First-principles data

- Tl₄SrBaTe₄ (space group P2/m, #10): rVV10 bulk elastic modulus 25 GPa
- TiAgZn2 (space group Fm-3m): vdW-DF-cx bulk elastic modulus 119 GPa
- Cs2MgCdP2 (space group P-4m2): PET-OMat-S (machine-learned potential) bulk elastic modulus 22 GPa
- Pd₉MnV₂ (space group P4/mmm, #123): r²SCAN bulk elastic modulus 172 GPa
- Ta3Ni (space group Pm-3n), on the lattice of Ta3Ru: PET-OMat-S (machine-learned potential) bulk elastic modulus 158 GPa
- AlRh₃La₂ (space group R3̄m, #166): PBEsol bulk elastic modulus 125 GPa
- Nb3GaN (space group Cmcm): PET-MAD-S 1.6 (machine-learned potential) bulk elastic modulus 193 GPa
- MgY2Te4 (space group R-3m), on the lattice of MgBi2Te4: rev-vdW-DF2 bulk elastic modulus 28 GPa
- InPd₄Cu (space group Cmmm, #65): r²SCAN bulk elastic modulus 162 GPa
- SnIrFeMo (space group R3m, #160): PET-OMat-S (machine-learned potential) bulk elastic modulus 189 GPa
- Ni₆Pt₂FeMn₃ (space group Pmm2, #25): MACE-MPA-0 (machine-learned potential) bulk elastic modulus 176 GPa
- OsCrKO₆ (space group P312, #149): PET-OMat-S (machine-learned potential) bulk elastic modulus 50 GPa
- SbI₃ (space group P3̄1m, #162), at the lattice parameters of RuI₃: r2SCAN+rVV10 bulk elastic modulus 57 GPa
- Fe₃Ni₄Co (space group Cmm2, #35): PET-OMat-S (machine-learned potential) bulk elastic modulus 173 GPa
- Rh3CuAl2 (space group P3m1): MACE-MPA-0 (machine-learned potential) bulk elastic modulus 158 GPa
- NiCoFe₈ (space group P3m1, #156): PET-OMat-S (machine-learned potential) bulk elastic modulus 131 GPa
- GaNiHf₄N₂ (space group P6̄m2, #187): PET-OMat-S (machine-learned potential) bulk elastic modulus 163 GPa
- Mo8Pd (space group I4/mmm): EAM (force field) bulk elastic modulus 239 GPa
- AgHfGe₂ (space group P4/nmm, #129): PBEsol bulk elastic modulus 125 GPa
- C₄H₈N₃O₄As (space group P1, #1): rVV10 bulk elastic modulus 21 GPa
- Hf2ZnC (space group Cmcm): PET-OMAD-S (machine-learned potential) bulk elastic modulus 137 GPa
- Al₃In₂AsP₄ (space group R3m, #160): PET-MAD-S 1.6 (machine-learned potential) bulk elastic modulus 71 GPa
- TaNaF₆ (space group P4₂/mcm, #132): r²SCAN bulk elastic modulus 31 GPa [measured: TaNaF6 (Fm-3m): bulk modulus = 14.47 GPa (high-pressure powder diffraction)]
- Sn₂Cu₄Sr (space group I4/mcm, #140): PET-OMat-S (machine-learned potential) bulk elastic modulus 76 GPa